Benchmark for MgAl2S4 (Pnma)

Volume: calculated: HSEsol 18.77 Å³/atom; r2SCANh 19.11 Å³/atom; r2SCAN+rVV10 19.03 Å³/atom; r2SCAN meta-GGA 19.21 Å³/atom; HSE06 hybrid DFT 19.16 Å³/atom; DFT (PBEsol) 18.95 Å³/atom; PET-OMat-S+D3(BJ) (machine-learned potential) 18.76 Å³/atom | experiment: 19.10 Å³/atom (diffraction)
Band gap: calculated: r2SCAN meta-GGA 3.53 eV; GW (G0W0@r2SCAN) 4.83 eV; r2SCANh 4.15 eV; HSE06@PBE 4.06 eV; DD-r2SCANH 4.77 eV; DFT (PBEsol) 2.95 eV; HSE06 hybrid DFT 4.06 eV; an optimally tuned hybrid 4.85 eV; r2SCAN+rVV10 3.48 eV; HSEsol 3.98 eV | experiment: 4.14 eV (single crystal, 300 K, optical energy gap); 4.33 eV (optical gap, at 13 K, by optical absorption, on a single crystal)